Computed values

* Co2Ni2Cu, (10-10) slab, about 8 Å thick (on the ordered crystal's own axes), with Pd for the outermost Ni: HSE12s calculated band gap 0.00 eV
* BeCd4Te5 in Imm2, orthorhombic, (100) surface plane, 4.4 Å film: HSE calculated band gap 2.94 eV
* RbNa2Ag3P2 in C2/m, monoclinic: HSE calculated band gap 1.24 eV
* ZrNiAl-type ScRuSi, (10-10) surface plane, 17.8 Å film: GGA-PBEsol calculated band gap 0.00 eV; vs experiment: bulk ScRuSi (Pnma): band gap = 0 eV (a metal, no gap)
* Fe3PtNi3 in I4mm, tetragonal, (100) surface plane, 5.1 Å film: GGA-PBEsol calculated band gap 0.00 eV
* Rh2NiAl3 in P4/mmm, tetragonal: OFR2 calculated band gap 0.00 eV
* Pd2As3N in P21, monoclinic: PBEsol+DMFT calculated band gap 0.00 eV
* RuB in P-6m2, hexagonal: rVV10 calculated band gap 0.00 eV
* Sc4Pd2CuIn in R-3m, (10-10) surface, 5.4 Å film: r²SCAN calculated band gap 0.00 eV
* MgSc3In2, (10-10) film, about 9 Å thick ({211} on the underlying cubic axes): HSE calculated band gap 0.00 eV
* MoW3Os2Te8 in P1, triclinic: CAM-B3LYP calculated band gap 3.13 eV
* AgBr, (110) slab, about 14 Å thick, with Cs for the outermost Ag: GGA-PBEsol calculated band gap 0.00 eV
* CaRhZn2 in Cmcm, orthorhombic: r²SCAN calculated band gap 0.00 eV
* TaNb9 in P4/mmm, tetragonal, (101) surface plane, 12.8 Å film: HISS calculated band gap 0.00 eV
* HfZr5N5 in C2/m, (100) surface, 4.8 Å film: HSE calculated band gap 0.00 eV
* MgHg2S3 in Cmc21, orthorhombic, (100) surface plane, 6.1 Å film: r²SCAN calculated band gap 2.42 eV